According to Stillinger-Weber (force field), hawleyite (CdS) (P = 4 GPa) has a volume of 23.4 Å³/atom. When CdS (F-43m) at ambient pressure is measured, the volume is 24.81 Å³/atom (diffraction).